Compound & Space group & Case & Method & Remark & Result & experiment \\
\hline
K2CaC2O6 & C2/m, no. 12 & V(K) (q = 0), supercell of 33 atoms & PBEsol & doubtful: it relaxed to a cell whose proportions differ from the given one's by over 8% & cell spin magnetic moment 0.778 μB; maximum atom-resolved spin moment 0.041 μB & - \\
LiInSe2 & Pna21 & - & r2SCAN & - & a 7.260 angstrom; lattice constant b 8.473 angstrom; c-axis lattice parameter 6.858 angstrom; mass density 4.404 g/cm³; mean nearest-neighbour (NN) spacing 2.562 angstrom; minimum atomic pair distance r_min 2.550 angstrom & a = 7.204, b = 8.428, c = 6.805 Å (powder XRD, on the paper's own axes), density = 4.47 g/cm³ (orthorhombic) \\
Ti3Co3Si2Ge & P-6 & - & PBE & - & N(E) within ~0.4 eV of E_F 0.740 states/eV per atom & - \\
MnFeNi2 & Pmmm, no. 47 & - & PBE & - & formation energy per atom -0.01 eV/atom & - \\
Se & P3121, no. 152 & Cl(Se), -2.25% (0001) epitaxial strain, dopant fraction 1/27 & PBEsol & - & ΔE_sub 0.40 eV & - \\
L12 HfIr3 & - & - & PBE & - & N(E) within ~0.4 eV of E_F 0.718 states/eV per atom & - \\
Co & - & (110) slab, thickness ~8 Å, Ir replacing the outermost Co atoms & PBE+rVV10L & - & N(E) within ~0.2 eV of E_F 1.422 states/eV per atom; spin polarization P close to the Fermi level -34.62 %; maximum atom-resolved spin moment 1.731 μB & - \\
beta-Si3N4 & - & - & RPBE+D3 & - & computed smallest direct gap 4.559 eV & Si3N4 (c (cubic), Fd-3m): band gap = 4.8 eV \\
Hf5Zr2NbN8 & Pm, no. 6 & - & PBEsol & - & N(E) within ~0.4 eV of E_F 0.304 states/eV per atom & - \\
β-Ge3N4 (0001) surface & P63/m, no. 176 & 4.6 Å thick layer & PBEsol & - & γ_surf 2.23 J/m^2 & - \\
InGaAl2O6 & R3 & - & MACE-MPA-0 (machine-learned potential) & - & volume 10.0 Å³/atom & - \\
Nd2AlGaO6 & R-3, no. 148 & - & MACE-MPA-0 (machine-learned potential) & - & formation energy per atom -3.09 eV/atom & - \\
Ga2Al2Sb3As & Cm & - & PW91 & doubtful: it includes the strain energy of another functional's geometry & formation energy per atom -0.23 eV/atom & - \\
TeO2 & P43212, no. 96 & Cu(i) (q = 0), 24-atom cell, O-rich growth conditions & MACE-MPA-0+D3(BJ) (machine-learned potential) & - & E_form 1.75 eV & - \\
GeSc2Te4 (100) surface & I-4m2, no. 119 & 8.9 Å thick layer & HSE03 & - & CBM depth below vacuum 3.96 eV & - \\
WMoSi4 & Cmme, no. 67 & - & WC & - & N(E) within ~0.4 eV of E_F 0.118 states/eV per atom & - \\
hcp Li & P63/mmc & - & PBEsol & - & a 3.053 angstrom; c-axis lattice parameter 4.976 angstrom; mass density 0.574 g/cm³; mean nearest-neighbour (NN) spacing 3.049 angstrom; minimum atomic pair distance r_min 3.049 angstrom & a = 3.111 Å (alpha, hcp (Mg type), below 72 K), density = 0.544 g/cm³ (hcp, 78 K, X-ray diffraction) \\
Fe4Co & I4/mmm & - & r2SCAN+rVV10 & - & total magnetic moment per atom 2.45 μB/atom & - \\
Mg3SnPb2S3Se3 & Cm, no. 8 & - & PBEsol & - & computed bandgap energy 0.57 eV & - \\
MgSc3Ag4 & Im-3m & - & PBEsol & doubtful: it includes the strain energy of another functional's geometry & E_mix (ref. ScAg and MgAg, both Pm-3m) 22.29 meV per atom & - \\
lonsdaleite Ge (10-11) surface & - & 10.7 Å film with H-terminated surfaces & WC & doubtful: it includes the strain energy of another functional's geometry & E_surf with the bulk solid and H2 molecules as reference states 0.277 J/m^2 & - \\
Ge3SiO8 & Pmmm & - & PBE & - & volume 9.3 Å³/atom & - \\
CuRh2Se4 & I41/amd, no. 141 & V(Cu) (q = 0), 28-atom simulation cell, with respect to the elemental phases & PBEsol & - & E_form 0.74 eV & - \\
anatase-type ZrO2 & - & - & HSE06@PBE & - & computed smallest direct gap 6.144 eV & ZrO2 (monoclinic, P21/c): smallest direct gap = 5.3 eV (electron energy loss spectroscopy) \\
Sc2In2AlGaN6 & Cm, no. 8 & - & LDA & doubtful: it includes the strain energy of another functional's geometry & E_mix (ref. ScInAlN3 and ScInGaN3, both Cm) 1.217 meV per atom & - \\
TiSn2Se6 & R-3, no. 148 & 2D sheet, 2-layer stack & PBE & doubtful & N(E) within ~0.2 eV of E_F 0.271 states/eV per atom & - \\
zinc-blende InSb & - & - & PET-OMat-S (machine-learned potential) & - & volume 36.5 Å³/atom & volume = 33.85 Å³/atom (diffraction) \\
SnGe2O6 & C2 & - & PBEsol & - & electron band mass 0.38 m_0 & - \\
awaruite (FeNi3) & - & - & PBE & - & N(E) within ~0.4 eV of E_F 0.877 states/eV per atom; spin polarization P close to the Fermi level -60.36 %; maximum atom-resolved spin moment 2.895 μB; direction-averaged Drude plasma frequency 5.871 eV; ρ_0λ averaged over transport directions 8.464 10⁻¹⁶ Ω m² & ordered moment = 2.75 μB (for Fe, neutron diffraction) \\
SnSi3C4 & P3m1, no. 156 & Si(C) (q = 0) (site 3 of 4), -1.5% biaxial epitaxial strain on (0001) (ordered-phase indexing), 32-atom simulation cell, elemental phases as reference & PBE+D3 & doubtful: it includes the strain energy of another functional's geometry & E_form 4.05 eV & - \\
Sn3S2Se4 & Cm, no. 8 & - & r2SCAN+rVV10 & - & hole conductivity effective mass (directional harmonic mean) 0.471 m_0 & - \\
TiSi5C6 & P3m1 & B substituting for C (site 1 of 6), 16.7% B & HSE06 & - & computed largest energy gap near the Fermi level 0.254 eV; computed gap between the highest occupied and lowest unoccupied levels 0.254 eV; cell spin magnetic moment 1 μB; maximum atom-resolved spin moment 0.504 μB & - \\